Formula, Symmetry, System, Functional, Remark, Result, measured
Ga2NSb, P3m1, -, PBE, -, mean Fermi velocity 5.018 10⁵ m/s, -
wurtzite HgTe, -, -, PBEsol, without LO-TO splitting, highest zone-center phonon 136 cm⁻¹, "HgTe (zinc blende, F-43m): highest zone-centre phonon 116 cm⁻¹ (film, 1.5 K, resonant Raman scattering)"
InGaN2, P3m1, -, BLYP+D3, -, formation energy -0.34 eV per atom, -
CsMnP, P4/nmm, spins alternating (110) planes, PBEsol, -, magnetic moment 0.00 μB per atom, -
SrAu5, P6/mmm, -, r²SCAN, -, formation energy -0.49 eV per atom, -
Pb3SO6, Cmcm, -, vdW-DF-C09, -, calculated band gap 2.71 eV, -
cubic TiO2, Fm-3m, -, PBE, -, formation energy -2.75 eV per atom, "TiO2 (phase not stated): formation enthalpy -939.7 kJ/mol, or -3.246 eV/atom (298.15 K)"
RbAu3Se2, P-3m1, -, r²SCAN, -, elastic constant C33 16.01 GPa; elastic constant C44 10.18 GPa; Poisson's ratio (Hill average) 0.324; longitudinal speed of sound in a polycrystal 1.709 km/s; transverse speed of sound in a polycrystal 0.873 km/s; elastic Debye temperature 93.90 K, -